Simulation summary

Calculations on Mo5Al2C3 (#166) (at the lattice parameters of V5Al2C3) with r2SCAN yield a density of states within about 0.2 eV of the Fermi energy of 0.600 states/eV per atom.
Calculations on Zr3GeO8 (I-42m) (+1.2% shear strain between [001] and [110]) with HSE06 yield a calculated band gap of 5.8 eV.
Calculations on Ga2AlN2As (#44) with MACE-MPA-0 (machine-learned potential) (remark: doubtful: it relaxed to a cell whose proportions differ from the given one's by over 8%) yield a G_VRH of 43.50 GPa, a Young's modulus (Voigt–Reuss–Hill average) of 113.7 GPa, a Poisson's ratio (Hill) of 0.306, a Vickers hardness H_V from an empirical formula of 6.568 GPa, a longitudinal sound velocity v_l (polycrystalline) of 5.543 km/s and a transverse sound velocity v_t of the polycrystalline aggregate of 2.928 km/s.
With PBE+U, we obtain for KFe4F13 (#82) a ΔH_f of -2.6 eV per atom.
With HSE06, we obtain for FeCoPd6 (P4/mmm) (at 7.5 GPa) a calculated band gap of 0.0 eV.
With PBEsol, we obtain for TmMn2Ge2 (#139) a density of states within about 0.2 eV of the Fermi energy of 2.440 states/eV per atom, an electron spin polarization in an energy window around E_F of -80.67 % and a largest local magnetic moment (spin contribution) of 2.030 Bohr magnetons. In experiments on it, the ordered moment is 6.63 μB (polycrystal, for Tm, 2 K, neutron powder diffraction).
With HSE06, we obtain for Mg2BO3F (#167) a calculated direct gap E_g,dir of 6.504 eV, a G_VRH of 20.86 GPa, a Young's modulus (Voigt–Reuss–Hill average) of 57.61 GPa, a stiffness matrix element C11 of 164.6 GPa, a stiffness matrix element C12 of 67.49 GPa and a stiffness matrix element C13 of 53.70 GPa.
Calculations on MoWSi2C4 (P3m1) with PET-OMAD-S (machine-learned potential) (remark: without LO-TO splitting) yield a highest-frequency Γ mode without LO–TO splitting of 792 cm^-1.